{"compound": "zinc-blende ZnO", "expt.": "ZnO (P63mc): volume = 11.90 Å³/atom (298 K, diffraction)", "method": "GGA-PBEsol", "atomic volume [Å^3/atom]": 12}
{"compound": "Pb3SiGe4", "space_group": "P3m1", "system": "+1.5% uniaxial strain along [1-100]", "method": "GGA-PBEsol", "atomic volume [Å^3/atom]": 29}
{"compound": "ZrNbN2", "space_group": "P4/mmm", "method": "LDA (VWN)", "density of electronic states g(E) within roughly 0.2 eV on either side of the Fermi level [states/eV per atom]": 0.422, "average Fermi velocity [10⁵ m/s]": 8.842}
{"compound": "Na2MgSe2", "space_group": "Ibam, No. 72", "system": "uniaxial [001] strain of +1.2%", "method": "DFT-LDA", "atomic volume [Å^3/atom]": 24}
{"compound": "Sn2GeSi5", "space_group": "Cm, No. 8", "method": "GGA-PBEsol", "lattice parameter a [Å]": 8.075, "unit-cell parameter b [Å]": 8.130, "length of lattice vector c [Å]": 5.738, "ρ [g/cm³]": 3.971, "avg. NN distance rNN [Å]": 2.441, "conventional unit-cell parameter β [°]": 90.24}
{"compound": "Hf3ZrNb2N6", "space_group": "P3m1, No. 156", "system": "+2.4% biaxial strain parallel to (0001), zero out-of-plane strain", "method": "r²SCAN", "calculated electronic band gap [eV]": 0.0}
{"compound": "ScBN2", "space_group": "P-6m2", "method": "rev-vdW-DF2", "lowest optical phonon frequency at Γ (imaginary shown as negative) [cm⁻¹]": -449.6}
{"compound": "B2 TiNi", "expt.": "density = 6.45 g/cm³ (high-temperature phase, Nitinol, near-equiatomic), a = 3.013 Å (CsCl type (B2))", "method": "GGA-PBEsol", "ρ [g/cm³]": 6.770, "avg. NN distance rNN [Å]": 2.570, "lattice parameter a [Å]": 2.968, "mean bond length between the Ni site and its 8 nearest neighbours [Å]": 2.570}